| Crystal | Space group | Functional | Remark | ΔH_f [eV/atom] | expt. |
|---|---|---|---|---|---|
| MoIrCuAl5 | P3m1, No. 156 | DFT (PBEsol) | - | -0.3 | - |
| B2 IrAl | Pm-3m | DFT (PBEsol) | - | -0.9 | formation enthalpy -185.5 kJ/mol (powder, direct synthesis calorimetry) |
| BiSbSe2Te | R-3m, No. 166 | DFT-LDA | doubtful: it includes the strain energy of another functional's geometry | -0.2 | - |
| MnCuS2 | R-3m | r2SCAN meta-GGA | doubtful: it relaxed to a cell whose proportions differ from the given one's by over 8% | -0.6 | - |
| Al6PAs5 | R3, No. 146 | r2SCAN meta-GGA | - | -0.6 | - |
| Hf2ZrW3N6 | P-62m, No. 189 | PET-OMat-S (machine-learned potential) | - | -0.9 | - |
| La2CoAuC | P4/mmm | r²SCAN+rVV10 | - | -0.5 | - |
| MnFeGe | Pmmn, No. 59 | DFT-LDA | - | -0.1 | - |